{"compound": "chalcopyrite AgGaS2", "space_group": "I-42d", "system": "+3% uniaxial strain along [100]", "method": "WC", "average volume per atom [A^3/atom]": 21.4, "experiment": "unstrained AgGaS2 (I-42d): volume 21.30 Å³/atom (diffraction)"}
{"compound": "lanthanum pyrosilicate", "space_group": "C2/m, monoclinic", "system": "with the lattice vectors of Gd2Si2O7", "method": "PBEsol", "avg. NN distance rNN [Å]": 1.742, "average distance from the La site to its 6 nearest neighbors [Å]": 2.339}
{"compound": "Ta2Au", "space_group": "Fmmm", "method": "HSE06", "density of electronic states g(E) within roughly 0.2 eV on either side of the Fermi level [states/eV per atom]": 0.474, "average Fermi velocity [10⁵ m/s]": 6.576}
{"compound": "C10Br22", "space_group": "P-1, triclinic", "method": "rVV10", "remark": "doubtful: the cells may differ in a second way, such as a distortion that only some of them made, so their differences needn't come from the stated change; without LO-TO splitting", "maximum zone-center phonon frequency (no LO-TO splitting) [1/cm]": 1512}
{"compound": "PdPtSe2O6", "space_group": "P-1, triclinic", "system": "-3% axial strain along [001] at fixed cross-section", "method": "LDA", "hole conductivity effective mass (directional harmonic mean) [m_e]": 1.949}
{"compound": "CeAu6Si2", "space_group": "P4/mmm, tetragonal", "method": "PBEsol", "magnetization M [μB/atom]": 0.08}
{"compound": "potassium aluminium tetrafluoride", "space_group": "P4/mbm, tetragonal", "method": "PBEsol", "calculated Eg [eV]": 7.07}
{"compound": "NbPt2", "space_group": "Fd-3m, cubic", "method": "PBEsol+DMFT", "largest long-lived d-shell local moment in the paramagnetic state [Bohr magnetons]": 0.316, "instantaneous d-shell moment (maximum over sites) [Bohr magnetons]": 1.801, "mass enhancement factor": 1.165}
{"compound": "Nb2Rh2GaBi", "space_group": "I-42d, tetragonal", "method": "r²SCAN+rVV10", "remark": "doubtful", "conduction-band effective mass [m_e]": 0.24}
{"compound": "NiPt", "space_group": "P2/m, monoclinic", "system": "ε_[001] = +3%, uniaxial", "method": "HSE06", "magnetization M [μB/atom]": 0.69, "experiment": "unstrained Ni0.5Pt0.5 (alloy, Fm-3m): saturation moment per atom 0.22 μB (average moment per atom)"}
{"compound": "CBr2Se4", "space_group": "Pna21", "method": "r²SCAN+rVV10", "calculated smallest direct gap [eV]": 1.661}
{"compound": "Cu3Au-type PtNi3", "system": "magnetic moments reversed on every other (111) plane", "method": "HSEsol", "density of electronic states g(E) within roughly 0.4 eV on either side of the Fermi level [states/eV per atom]": 0.452, "maximum spin magnetic moment on a single atom [Bohr magnetons]": 1.023}
{"compound": "NbSi2O6", "space_group": "P-31m, trigonal", "method": "PBEsol", "average volume per atom [A^3/atom]": 9.1}
{"compound": "strontium orthogermanate", "space_group": "P21/c, monoclinic", "method": "MACE-MPA-0 (machine-learned potential)", "average volume per atom [A^3/atom]": 15.4}
{"compound": "hafnium silicon telluride", "space_group": "P4/nmm, tetragonal", "system": "with the lattice vectors of HfSiSe", "method": "rVV10", "density of electronic states g(E) within roughly 0.2 eV on either side of the Fermi level [states/eV per atom]": 0.107}
{"compound": "Cs3RbNa2BiAs", "space_group": "P3m1, trigonal", "method": "PET-MAD-S 1.6 (machine-learned potential)", "formation enthalpy [eV/atom]": -0.48}
{"compound": "RbTaI6", "space_group": "R-3m, rhombohedral", "method": "HSE06", "average volume per atom [A^3/atom]": 49.1}
{"compound": "In2Au4BiSb", "space_group": "Amm2, orthorhombic", "system": "ε_[010] = -1.6%, uniaxial", "method": "r2SCAN", "unit cell dimension a [Å]": 16.96, "b-axis lattice constant [Å]": 3.902, "c-axis length [Å]": 10.80, "density [g/cm3]": 12.54, "avg. NN distance rNN [Å]": 2.842, "shortest center-to-vertex distance in the In coordination polyhedron [Å]": 2.850}
{"compound": "NbMo3S2Se6", "space_group": "P3m1", "method": "HLE17", "optical reflectivity at a wavelength of 589 nm [%]": 45.45, "index of refraction at 589 nm": 4.573, "k at 589 nm": 1.573, "index of refraction at 193 nm": 1.257, "k at 193 nm": 1.982}
{"compound": "La2YIn3S6", "space_group": "C2/m, monoclinic", "system": "+2.25% isotropic strain within the (010) plane", "method": "HSE06", "unit cell dimension a [Å]": 7.367, "b-axis lattice constant [Å]": 12.30, "c-axis length [Å]": 8.011, "density [g/cm3]": 4.343, "avg. NN distance rNN [Å]": 2.908, "shortest center-to-vertex distance in the S coordination polyhedron [Å]": 2.761}
{"compound": "Fe9Al2In", "space_group": "P-3m1", "method": "r2SCAN", "magnetization M [μB/atom]": 1.84}
{"compound": "KClF6", "space_group": "R-3m, rhombohedral", "method": "SevenNet-0 (machine-learned potential)", "average volume per atom [A^3/atom]": 16.8}
{"compound": "VRhCoPd", "space_group": "Pmmm, orthorhombic", "method": "PBEsol", "remark": "doubtful", "orbital magnetic moment of the most magnetic element [Bohr magnetons]": 0.052}
{"compound": "Au2CuIn", "space_group": "I4/mmm, tetragonal", "method": "HSE06", "calculated Eg [eV]": 0.00}
{"compound": "SnBiTe3", "space_group": "R-3, rhombohedral", "method": "rev-vdW-DF2", "formation enthalpy [eV/atom]": -0.16}
{"compound": "TiW2Ga3", "space_group": "Cmmm, orthorhombic", "method": "MS-PBEl", "density of electronic states g(E) within roughly 0.2 eV on either side of the Fermi level [states/eV per atom]": 0.552}
{"compound": "LaFCl2", "space_group": "R3m, rhombohedral", "system": "pressure: 8 GPa", "method": "r²SCAN+D3(BJ)", "remark": "doubtful: two programs disagree under rev-vdW-DF2", "conduction-band effective mass [m_e]": 1.07}
{"compound": "Y4AgAuZn2", "space_group": "Pmm2", "method": "r2SCAN", "density of electronic states g(E) within roughly 0.2 eV on either side of the Fermi level [states/eV per atom]": 0.632}
{"compound": "CdZrSi2O7", "space_group": "C2, monoclinic", "method": "M08-SO", "calculated smallest direct gap [eV]": 8.533, "median of the energy distribution of optical transitions [eV]": 15.46}
{"compound": "SiTe2", "space_group": "I-42d", "system": "at 6 GPa", "method": "AM05", "remark": "doubtful: the gap is so narrow that the bands may be crossed or inverted", "calculated smallest direct gap [eV]": 0.567}
{"compound": "Tb2O3", "space_group": "P-3m1", "system": "+1% biaxial strain in the (0001) plane", "method": "SevenNet-0 (machine-learned potential)", "average volume per atom [A^3/atom]": 14.1, "experiment": "unstrained Tb2O3 (C2/m): volume 14.19 Å³/atom (diffraction)"}
{"compound": "NbMo15", "space_group": "Pm-3m, cubic", "method": "HSE06", "ν_VRH": 0.289, "vL (polycrystal) [km s⁻¹]": 6.771, "polycrystalline shear wave velocity [km s⁻¹]": 3.688, "elastic Debye temperature θD [K]": 491.1}